We ran a learned potential, Reuss's bound at 300 K, on a structure that the potential relaxed and DFT didn't on BaSrPb [Pnma] and found that its Reuss bulk modulus at 300 K from a machine-learning interatomic potential is 25.4 GPa.

When ScFeIr₆ [Fm-3m, cubic] is calculated with r²SCAN, the density is 18.07 g/cm^3, the decomposition energy ΔE_d (compound minus competing phases) is 57 meV atom⁻¹, the cohesive energy (E_coh) is 6.78 eV atom⁻¹ and the electronic DOS g(E_F) is 0.91 per eV per atom.

When Lu₂NiPd [P4/mmm, tetragonal] (wavelength: 633, thickness: 10) is calculated with r2SCAN, from the optical spectrum, the conduction-electron plasma energy is 6.39 eV.

We ran r²SCAN on Pr₂ONI [I-4m2, tetragonal] and found that its E_f is -2.3 eV atom⁻¹.

When NaCuO₂ [C2/m, monoclinic] is calculated with HSE, the V/N is 12 Å^3/atom. In the lab, NaCuO2 (C2/m) shows a volume of 11.45 Å³/atom (diffraction).

We ran r²SCAN on Ga4SiP2S [I-4] (remark: without LO-TO splitting) and found that its highest Γ-point phonon frequency is 414 cm^-1.

We ran GGA-PBEsol on CaRe₂Si₂ [I4/mmm, tetragonal] and found that its V/N is 17 Å^3/atom.

We ran r2SCAN+rVV10 on ordered InSe₀.₇₅S₀.₂₅ [R3m, rhombohedral] and found that its V/N is 29 Å^3/atom.

We ran r²SCAN on NiPS [Pmn2₁, orthorhombic] and found that its density is 4.63 g/cm^3, its cohesive energy (E_coh) is 4.09 eV atom⁻¹ and its electronic DOS g(E_F) is 0.491 per eV per atom.

When NaIr(SO₄)₂ [P-3, trigonal] is calculated with r²SCAN, the maximum zone-center phonon frequency without the nonanalytic correction is 1279 cm^-1, the frequency of the most intense IR-active mode is 988 cm^-1, the relative contribution of the strongest band to the total infrared intensity is 63 %, the IR intensity of the strongest mode is 5490 km/mol per formula unit and the volume-normalised total infrared band strength is 59.64 km/mol per Å³.

When P4S [Amm2] is calculated with r²SCAN, the static ε_r is 6.

We ran r²SCAN on Sn₂GeS₄ [Cc, monoclinic] and found that its m_e* is 1.68 m₀.